DFT results

compound	space group	case	experimental value	method	remark	result
ScSe2(001) surface	No. 12	5.2 Å film	-	r2SCAN meta-GGA	-	γ_surf 0.2 J/m²
Na2TlAs	P21/m	(010) surface, 9.1 Å film	-	HSE06 hybrid DFT	-	avg. NN distance rNN 2.910 Å; slab thickness d between the centres of the outermost atoms 6.956 Å; shortest nearest-neighbor distance 2.834 Å
TaIrZn2	No. 216	Ni_Zn (next to 4 Ir and 4 Zn), 1 in 16	-	r2SCAN+rVV10	-	substitution energy E_sub 1.0 eV
HfTi2VO8	Immm	-	-	vdW-DF2	-	magnetic moment per atom 0.1 μ_B/atom
IrNiAg5	No. 8	-	-	HSE06 hybrid DFT	-	formation enthalpy 0.3 eV per atom
MgZn5S5Te	No. 156	neutral V_Zn (site 2 of 5), 48-atom cell, from the pure elements	-	r2SCAN meta-GGA	doubtful	E_form 3.1 eV
Mg3BN3	P4/mmm	Mn substituting for B, 1 in 8	-	HSE06 hybrid DFT	doubtful: the moment doesn't fit the electron count, so bands are partly filled on this k-mesh	calculated widest DOS gap near the Fermi level EF 1.722 eV; calculated energy gap between occupied and unoccupied states 0.000 eV; net spin magnetic moment per cell 1 Bohr magnetons; maximum local spin moment 1.230 Bohr magnetons
Ti3TaRu2	No. 123	Zr_Ta, 1 in 4	-	HSE06 hybrid DFT	-	DOS near EF (about ±0.4 eV) 0.476 states/eV per atom
CsCuS	No. 63	-	-	HSE06 hybrid DFT	-	calculated minimum direct band gap 2.778 eV; orientationally averaged effective hole mass (harmonic average) 0.718 m0
SnSeTe(110) surface	No. 62	7.8 Å film	-	DFT-LDA	-	DOS near EF (about ±0.2 eV) 0.401 states/eV per atom
PdAl2	No. 225	Pt_Al, 1 in 32	-	optB86b-vdW	doubtful	DOS near EF (about ±0.4 eV) 0.378 states/eV per atom
Mg2Sc3MnS8	No. 166	-	-	HSE06 hybrid DFT	-	DOS near EF (about ±0.4 eV) 0.131 states/eV per atom; spin polarization near the Fermi level 99.93 %; maximum local spin moment 4.169 Bohr magnetons
chalcopyrite copper aluminum ditelluride	-	Mn_Cu, 1 in 8	undoped CuAlTe2 (chalcopyrite, I-42d): band gap 2.06 eV (300 K)	HSE06 hybrid DFT	-	calculated widest DOS gap near the Fermi level EF 1.603 eV; calculated energy gap between occupied and unoccupied states 0.000 eV; net spin magnetic moment per cell 4.001 Bohr magnetons; maximum local spin moment 4.181 Bohr magnetons
calcium monophosphide (CaP)	No. 189	-	-	r2SCAN meta-GGA	-	lattice constant a 7.648 Å; cell parameter along the c axis 5.726 Å; mass per unit volume 2.440 g/cm^3; avg. NN distance rNN 2.598 Å; ⟨dNN⟩ for P 2.274 Å
In3Al2P5	No. 5	Ga_In (site 1 of 2), 16.7% Ga	In3Al2P5 (alloy, P63mc): band gap 2.23 eV (nanostructure, 300 K, photoluminescence)	DD-PBE0	-	calculated widest DOS gap near the Fermi level EF 2.214 eV; calculated energy gap between occupied and unoccupied states 2.214 eV
PbAl2ZrO6	No. 146	-	-	r2SCAN meta-GGA	-	lattice constant a 5.271 Å; cell parameter along the c axis 13.45 Å
YCuBC(100) surface	No. 129	3.5 Å film	-	HISS	doubtful: it includes the strain energy of another functional's geometry	γ_surf 1.9 J/m²
CrAu12In3	No. 123	Ag_In (site 1 of 2), 1 in 6	-	SOGGA	-	DOS near EF (about ±0.4 eV) 0.372 states/eV per atom; spin polarization near the Fermi level 2.33 %; net spin magnetic moment per cell 8.562 Bohr magnetons; maximum local spin moment 3.645 Bohr magnetons
ScHfCo2	No. 123	neutral V_Hf, 32-atom cell, from the pure elements	-	r2SCAN+rVV10	doubtful: it includes the strain energy of another functional's geometry	E_form 4.7 eV
Sr2N2F(010) surface	No. 15	4.2 Å film	-	DFT (PBEsol)	-	DOS near EF (about ±0.2 eV) 0.827 states/eV per atom
double perovskite Ca2CoTeO6(010) surface	-	5.6 Å film	-	WC	-	magnetic moment per atom 0.3 μ_B/atom
Sr5Sb4O15	No. 164	-	-	MACE-MPA-0 (machine-learned potential)	-	bulk modulus 103 GPa
Bi2Si3O9	No. 176	vanadium replacing Bi, 1 in 4	-	r2SCAN meta-GGA	-	calculated widest DOS gap near the Fermi level EF 2.072 eV; calculated energy gap between occupied and unoccupied states 0.000 eV
MgInGaTe4	No. 82	neutral In_Ga, 35-atom cell	-	HSE06 hybrid DFT	-	calculated widest DOS gap near the Fermi level EF 2.137 eV; calculated energy gap between occupied and unoccupied states 2.137 eV
W2V2S5Se3	P3m1	-	-	PBEsol+DMFT	-	max. long-lived d moment (PM state) 0.511 Bohr magnetons; largest instantaneous d-electron local moment 1.836 Bohr magnetons
Mg3Pd4Sb	No. 166	neutral V_Mg (8-fold site), 32-atom cell	-	HSE06 hybrid DFT	-	DOS near EF (about ±0.4 eV) 0.236 states/eV per atom
AsP5	No. 8	-	-	r2SCAN+D4	doubtful: it includes the strain energy of another functional's geometry	formation enthalpy 0.0 eV per atom
PdCu	No. 166	neutral V_Cu, 32-atom cell, Pd-rich	-	PET-OMat-S (machine-learned potential)	-	E_form 1.0 eV
La2O	No. 123	N_O, 1 in 8	-	r2SCAN meta-GGA	-	lattice constant a 3.714 Å; cell parameter along the c axis 5.059 Å; mean distance between the dopant and its 6 nearest neighbours 2.571 Å; change in cell volume per atom 0.777 %
SnTeS4	No. 31	two-dimensional crystal, 4 layers	-	PBEsol+D3(BJ)	-	electron affinity (EA) 5.2 eV
SnBiSbTe4	-	two-dimensional crystal	-	BLYP	-	electron affinity (EA) 4.0 eV
Y6N5F	No. 12	-	-	HSE12s	-	DOS near EF (about ±0.4 eV) 0.186 states/eV per atom